monoclinic ordered CdS₀.₅Te₀.₅ (Cm) / PET-OMAD-S+D3(BJ) (machine-learned potential) / V/N: 28.1 A^3/atom
orthorhombic KIn₂Cl₃ (Immm) / DFT-r2SCAN / V/N: 32.1 A^3/atom
orthorhombic Pd₂As (Cmc2₁), (001) in-plane biaxial strain of -0.75% / DFT-r2SCAN / V/N: 15.6 A^3/atom [measured: unstrained Pd2As (Cmc21): volume 14.98 Å³/atom (diffraction)]
GeH4 (Cmcm) / DFT-PBEsol / V/N: 7.9 A^3/atom
B1 CsH / PET-MAD-S 1.6 (machine-learned potential) / V/N: 32.4 A^3/atom [measured: volume 32.40 Å³/atom (diffraction)]
hexagonal InAlO₃ (P6₃/mmc) / DFT-PBEsol / V/N: 10.9 A^3/atom
cassiterite (SnO₂), under uniaxial strain of +3% in the [001] direction / MS2 / V/N: 12.2 A^3/atom [measured: unstrained SnO2 (P42/mnm): volume 11.92 Å³/atom (diffraction)]
monoclinic Bi₅SbSe₄Te₅ (Cm), (001) in-plane biaxial strain of +2.4% / GFN1-xTB (tight binding) / V/N: 28.6 A^3/atom